When Ir5CoAl6 (Cmmm) is calculated with r²SCAN, the atomic volume is 13.2 Å³ per atom.
We ran PET-OMAD-S (machine-learned potential) on In6GaSb7 (R3m) (-0.8% biaxial strain in the (0001) plane) and found that its atomic volume is 33.4 Å³ per atom.
When CoCuAl3 (P3m1) (+2% (11-20) biaxial strain) is calculated with CHGNet 0.3.0 (machine-learned potential), the atomic volume is 14.3 Å³ per atom.
Measurements on unstrained CeRu2Si2 (I4/mmm) find a volume of 17.15 Å³/atom (diffraction). We ran GGA-PBEsol on CeRu2Si2 (I4/mmm) (ε_[100] = -3%, uniaxial) and found that its atomic volume is 16.4 Å³ per atom.
When Zn7S4Se3 (R3m) is calculated with MACE-MPA-0 (machine-learned potential), the atomic volume is 21.7 Å³ per atom.
We ran SevenNet-l3i5 (machine-learned potential) on InAl2As3 (P3m1) (ε_[0001] = +2.4%, uniaxial) and found that its atomic volume is 25.9 Å³ per atom.
We ran MACE-MPA-0+D3(BJ) (machine-learned potential) on Zn2NBr (Pnma) (-1.2% (100) biaxial strain) and found that its atomic volume is 17.8 Å³ per atom.
We ran MEAM (force field) on TiNiAl2 (I4/mmm) (remark: doubtful: it relaxed to a cell whose proportions differ from the given one's by over 8%) and found that its atomic volume is 15.0 Å³ per atom.
When Ta3WNbC5 (Imm2) is calculated with PET-MAD-S 1.6 (machine-learned potential), the atomic volume is 11.0 Å³ per atom.
When In2AlP2As (Imm2) (ε_[010] = -1%, uniaxial) is calculated with GGA-PBEsol, the atomic volume is 24.3 Å³ per atom.
Measurements on unstrained Lu2O3 (I213) find a volume of 14.02 Å³/atom (diffraction). When A-type lutetia (P-3m1) (-1.5% (0001) biaxial strain) is calculated with PBE+D3, the atomic volume is 12.7 Å³ per atom.
When GaAl7P8 (R3m) is calculated with GFN1-xTB (tight binding), the atomic volume is 21.6 Å³ per atom.
Experimentally, Ge (Fd-3m) has a volume of 22.63 Å³/atom (diffraction). We ran GGA-PBEsol on Ge (germanium) and found that its atomic volume is 22.9 Å³ per atom.
When TaZrCN (P3m1) (ε_[1-100] = +2.4%, uniaxial) is calculated with GGA-PBE, the atomic volume is 12.1 Å³ per atom.
We ran GGA-PBEsol on Cd3ZnSSe3 (Cm) (+3% (001) biaxial strain) and found that its atomic volume is 26.4 Å³ per atom.
When MoSn2S3Se3 (P3m1) is calculated with rev-vdW-DF2, the atomic volume is 22.6 Å³ per atom.
When Sc2CO (P-6m2) is calculated with DFT-LDA, the atomic volume is 13.3 Å³ per atom.
We ran GFN1-xTB (tight binding) on In2PAs (R3m) (-3% (0001) biaxial strain) and found that its atomic volume is 26.3 Å³ per atom.
Experimentally, unstrained CdCl2 (R-3m) has a volume of 24.94 Å³/atom (diffraction). When CdCl2 (cadmium(II) chloride) (R-3m) (ε_[1-100] = +1.5%, uniaxial) is calculated with PET-OMat-S+D3(BJ) (machine-learned potential), the atomic volume is 25.4 Å³ per atom.
When Cs2Sn2Br3I3 (Pmmm) (+1.5% (001) biaxial strain) is calculated with GGA-PBE, the atomic volume is 46.9 Å³ per atom.
Experiment gives TaS2 (Fmm2) at ambient pressure a volume of 35.06 Å³/atom (diffraction). When 3R-tantalum(IV) sulfide (P = 1 GPa) is calculated with r2SCAN+D3(BJ), the atomic volume is 19.0 Å³ per atom.
When In4Te2SeS (P3m1) is calculated with PET-MAD-S 1.6+D3(BJ) (machine-learned potential), the atomic volume is 31.3 Å³ per atom.
Experiment gives unstrained LiIO3 (P63) a volume of 13.44 Å³/atom (diffraction). When hexagonal lithium iodate (+2% (0001) biaxial strain) is calculated with PW91, the atomic volume is 13.9 Å³ per atom.
We ran DFT-LDA on Y2Ni2SiTe (R3m) (-2% (0001) biaxial strain) and found that its atomic volume is 18.5 Å³ per atom.
In experiments on CsAu (Pm-3m), the volume is 38.71 Å³/atom (diffraction). We ran PET-OMAD-S+D3(BJ) (machine-learned potential) on CsCl-type cesium auride (Pm-3m) and found that its atomic volume is 32.5 Å³ per atom.
We ran AM05 on Pb2Zr2N3F3 (Pmmm) and found that its atomic volume is 14.8 Å³ per atom.
When SiGe7 (P3m1) is calculated with GFN1-xTB (tight binding), the atomic volume is 24.0 Å³ per atom.
Experimentally, HgS (F-43m) has a volume of 25.05 Å³/atom (diffraction). We ran r²SCAN on NaCl-type mercuric sulfide and found that its atomic volume is 21.2 Å³ per atom.
When NbW2Re (P4mm) is calculated with PET-OMat-S (machine-learned potential), the atomic volume is 16.4 Å³ per atom.
When Ta5NbC6 (Pmmm) is calculated with CHGNet 0.3.0 (machine-learned potential), the atomic volume is 11.3 Å³ per atom.
Experimentally, RuO2 (P42/mnm) has a volume of 10.46 Å³/atom (diffraction). We ran GGA-PBEsol on pyrite-type ruthenium(IV) oxide and found that its atomic volume is 9.3 Å³ per atom.
Experiment gives SrGeO3 (C2/c) at ambient pressure a volume of 15.91 Å³/atom (293 K, diffraction). When SrGeO3 (strontium germanate) (R32) (P = 20 GPa) is calculated with rigid-ion Morse (force field), the atomic volume is 11.3 Å³ per atom.